DFT results

r2SCAN run on AuBa2Ge3In4 [P-4m2] finished: theoretical VBM–CBM gap = 0.00 eV
r2SCAN run on FeGeNi14 [Amm2] finished: theoretical VBM–CBM gap = 0.00 eV
r2SCAN run on AsNiS [Pmn21] finished: theoretical VBM–CBM gap = 0.00 eV
HSE06 run on Br6Nd4S3 [C2/c] (remark: 4f levels left out) finished: theoretical VBM–CBM gap = 3.74 eV
HSE06 run on CeCdBr6 [C2/m] finished: theoretical VBM–CBM gap = 2.30 eV
HSE06 run on Bi2Cl7Se4 [P-1] finished: theoretical VBM–CBM gap = 1.59 eV
HSE06 run on LuO4Pa [P4/mmm] finished: theoretical VBM–CBM gap = 3.95 eV
HSE06 run on Br5Cs2Cu2 [C2/m] finished: theoretical VBM–CBM gap = 0.00 eV
HSE06 run on gamma-CoO6V2 finished: theoretical VBM–CBM gap = 2.66 eV
r²SCAN+U run on FrNiO8Se2 [P-1] finished: theoretical VBM–CBM gap = 0.78 eV
r²SCAN+rVV10 run on Tl2AgUSe4 [P2/m] finished: theoretical VBM–CBM gap = 0.12 eV
r2SCAN run on Ca3Ge7Pd2 [Cmmm] finished: theoretical VBM–CBM gap = 0.00 eV
r²SCAN+U run on CaCoF4 [Cmmm] finished: theoretical VBM–CBM gap = 4.04 eV
r2SCAN run on Sc2IrAg [Fm-3m] finished: theoretical VBM–CBM gap = 0.00 eV
HSE06 run on BaFS2Y [P4/mmm] finished: theoretical VBM–CBM gap = 2.86 eV
r2SCAN run on Zr5Pd [P4/mmm] finished: theoretical VBM–CBM gap = 0.00 eV
r²SCAN+rVV10 run on AgInLa2Se5 [Pnma] finished: theoretical VBM–CBM gap = 1.13 eV
r²SCAN+U+rVV10 run on KCuBr3 [P21/c] finished: theoretical VBM–CBM gap = 1.01 eV
r²SCAN+rVV10 run on Sc2Te3 [R-3] finished: theoretical VBM–CBM gap = 0.50 eV
HSE06 run on NaPuO(AsO4) [C2/c] finished: theoretical VBM–CBM gap = 2.84 eV
HSE06 run on BiO4P [P21/m] finished: theoretical VBM–CBM gap = 5.29 eV [experiment: band gap = 4.54 eV (powder, diffuse reflectance)]
HSE06 run on CdHK2S4Sb [P-1] finished: theoretical VBM–CBM gap = 3.61 eV
HSE06 run on Cs2PbSn2Se4 [C2/m] finished: theoretical VBM–CBM gap = 1.19 eV
r²SCAN+U run on Ca2CoO6Ta [P21/m] finished: theoretical VBM–CBM gap = 1.89 eV
HSE06 run on AgO5PPd [P-1] finished: theoretical VBM–CBM gap = 0.64 eV
HSE06 run on Ba2Cu2F12Ni [P-1] finished: theoretical VBM–CBM gap = 1.44 eV
r2SCAN run on Al3MoTi6 [P21/m] finished: theoretical VBM–CBM gap = 0.00 eV
HSE06 run on AgInSeTe [R3m] finished: theoretical VBM–CBM gap = 0.00 eV
HSE06 run on In4MnPbS8 [R3m] finished: theoretical VBM–CBM gap = 0.00 eV
HSE06 run on CaNbO6SrTi [F-43m] finished: theoretical VBM–CBM gap = 0.00 eV
r²SCAN+U run on CrF6Rb2Tl [Fm-3m] finished: theoretical VBM–CBM gap = 4.19 eV
r2SCAN run on AsBa2Pt6Sn [C2/m] finished: theoretical VBM–CBM gap = 0.00 eV